Computed values

formula & space group & system & theory & remark & result & measured \\
\hline
monoclinic Sb$_4$P$_3$Cl$_3$ & Pm & point defect S$_{\mathrm{Cl}}$ (site 6 of 6), doped with 8.33% sulfur & PBE+D3(BJ) & - & lattice constant a 11.28 Å; lattice constant b 3.835 Å; lattice constant c 11.47 Å; mean distance from the doped site to its 2 nearest neighbours 2.504 Å; change in volume per atom -0.648 % & - \\
monoclinic NbTaP$_4$ & Cm & (010)-oriented surface, 6.5 Å thick film & revTPSS & doubtful: it includes the strain energy of another functional's geometry & surface energy 2.08 J/m2 & - \\
fcc Ti & - & (111)-oriented surface, 9.5 Å thick film & PBE & - & mean distance to the nearest neighbour 2.766 Å; distance between the film's outermost nuclei 6.862 Å; shortest distance between two atoms 2.766 Å & - \\
trigonal Zn$_3$CdMg$_2$Te$_6$ & P3m1 & point defect V$_{\mathrm{Mg}}^{×}$ (site 1 of 2), 36-atom cell, chemical potentials of the pure elements & MACE-MPA-0+D3(BJ) (machine-learned potential) & - & defect formation energy 2.91 eV & - \\
Sr2Cu6P5 & Fmmm & - & r2SCAN & - & lattice constant a 5.784 Å; lattice constant b 5.787 Å; lattice constant c 24.54 Å & - \\
4H-Ge & P63/mmc & (0001) surface, 6.7 Å film, hydrogen-capped & MS2 & - & ionization energy 4.88 eV & - \\
trigonal Al$_2$InScN$_4$ & P3m1 & - & B3LYP & - & calculated smallest direct gap 3.174 eV & - \\
cubic SnSi$_3$C$_4$ & P$\bar{4}$3m & point defect Sn$_{\mathrm{Si}}^{×}$, cell size N$_{atoms}$ = 64 & HSE06@PBE & - & calculated widest gap near the Fermi level 2.459 eV; calculated gap between filled and empty levels 2.459 eV & - \\
monoclinic Mo$_2$W & C2/m & - & PBEsol & - & density of states within about 0.2 eV of the Fermi level 0.541 states/eV per atom & - \\
monoclinic Bi$_2$Sb$_4$Se$_2$Te$_7$ & C2/m & two-dimensional crystal, thickness 1 layer & PET-OMat-S+D3(BJ) (machine-learned potential) & - & cleavage energy 0.39 J/m2 & - \\
tetragonal PbTiO3 & P4mm & - & PBEsol & - & volume 12.6 Å³/atom & volume 12.63 Å³/atom (diffraction) \\
pyrite-type IrO$_2$ & - & - & r2SCAN & - & energy of formation -0.86 eV/atom & IrO2 (P42/mnm): formation enthalpy -250 kJ/mol \\
CrHf2CN2 & P3m1 & neutral Hf vacancy (next to 3 C and 3 N), 24-atom cell & PBEsol & - & density of states within about 0.4 eV of the Fermi level 0.365 states/eV per atom; spin polarisation near the Fermi level 27.81 %; net spin moment of the cell 3.559 μB; largest spin moment on one atom 1.890 μB & - \\
orthorhombic W$_2$C & - & (001)-oriented surface, 10.4 Å thick film & AM05 & doubtful: it includes the strain energy of another functional's geometry & surface energy 3.92 J/m2 & - \\
Mg5ZnO6 & C2/m & (100) surface, 12.8 Å film & PBEsol & doubtful: it includes the strain energy of another functional's geometry & surface energy 1.06 J/m2 & - \\
orthorhombic AlCsBr$_4$ & Pnma & - & PBE & - & lattice constant a 12.63 Å; lattice constant b 7.694 Å; lattice constant c 10.31 Å; density 3.178 g/cm³; mean distance to the nearest neighbour 2.591 Å; shortest distance between two atoms 2.316 Å & a = 12.214, b = 7.53, c = 9.929 Å (293 K, diffraction, on the paper's own axes) \\
Suzuki phase MnNa$_6$Cl$_8$ & - & point defect Mg$_{\mathrm{Na}}$, doped with 8.33% magnesium & PBE & doubtful: the moment doesn't fit the electron count, so bands are partly filled on this k-mesh & calculated widest gap near the Fermi level 2.156 eV; calculated gap between filled and empty levels 0.000 eV & - \\
tetragonal GaInSe$_2$ & P4/mmm & point defect Ga$_{\mathrm{In}}^{×}$, 32-atom cell, chemical potentials of the pure elements & MACE-MPA-0 (machine-learned potential) & - & defect formation energy 0.06 eV & - \\
antifluorite SnMg$_2$ & Fm$\bar{3}$m & (111)-oriented surface, 15.6 Å thick film & PBE & - & calculated smallest direct gap 0.923 eV & bulk SnMg2 (Fm-3m): smallest direct gap 1.2 eV \\
orthorhombic Ni$_2$GeSi & Pmc2$_1$ & (010)-oriented surface, 11.5 Å thick film & PBE & - & work function 4.37 eV & - \\
orthorhombic LiBC$_5$ & Amm2 & (010)-oriented surface, 11.5 Å thick film & PBE & - & calculated band gap 0.26 eV & - \\
Co2PdNi & Pmmm & - & EAM (force field) & - & volume 12.2 Å³/atom & - \\
triclinic Sn$_2$Cd$_2$GeO$_8$ & P$\bar{1}$ & - & HSE06 & - & calculated widest gap near the Fermi level 2.342 eV; calculated gap between filled and empty levels 2.342 eV & - \\
tetragonal Pb$_3$S$_2$Se & I4/mmm & point defect Cu$_{\mathrm{i}}^{×}$, 30-atom cell, chemical potentials of the pure elements & PBE & doubtful & defect formation energy 0.86 eV & - \\